Calculations on kagome metal CsTi3Bi5 with BEEF-vdW yield a stiffness matrix element C33 of 16.5 GPa, a stiffness matrix element C44 of 8.8 GPa and a stiffness matrix element C66 of 21.4 GPa. With PBE, we obtain for B1 SrTe a cell volume per atom of 37.9 A^3/atom. Calculations on corundum-type V2O3 (space group #167) with PBE+U yield a longitudinal sound speed c_l of 8.09 km/s, a transverse sound velocity of 4.27 km/s and a θ_D of 649 K. In experiments on it, the longitudinal speed of sound is 7.517 km/s (α-Al2O3 type (trigonal), single crystal, 273 K, Hill average, ultrasonic pulse), the transverse speed of sound is 4.058 km/s (α-Al2O3 type (trigonal), single crystal, 273 K, Hill average, ultrasonic pulse) and the Debye temperature is 580 K. With PBE, we obtain for Th3Si2 (space group #127) a cell parameter a of 7.846 Å and a c-axis length of 4.165 Å. Experimentally, Th3Si2 (P4/mbm) has a = 7.841, c = 4.166 Å (tetragonal). With vdW-DF-cx, we obtain for tetragonal Na3SbS4 (space group #114) a cell volume per atom of 22.9 A^3/atom. As measured, it has a volume of 23.39 Å³/atom (diffraction). With MS2, we obtain for Sr3Cu2Sc2O5S2 (space group #139) a heat of formation of -2.47 eV per atom. Calculations on rock-salt LaTe (space group Fm-3m) with rVV10 yield a compression modulus of 55 GPa. Experiment gives LaTe (Fm-3m) a bulk modulus of 60.6 GPa. With SCAN, we obtain for L12 ScAl3 (space group Pm-3m) a stiffness matrix element C33 of 195 GPa, a stiffness matrix element C44 of 73.2 GPa and a stiffness matrix element C66 of 73.2 GPa.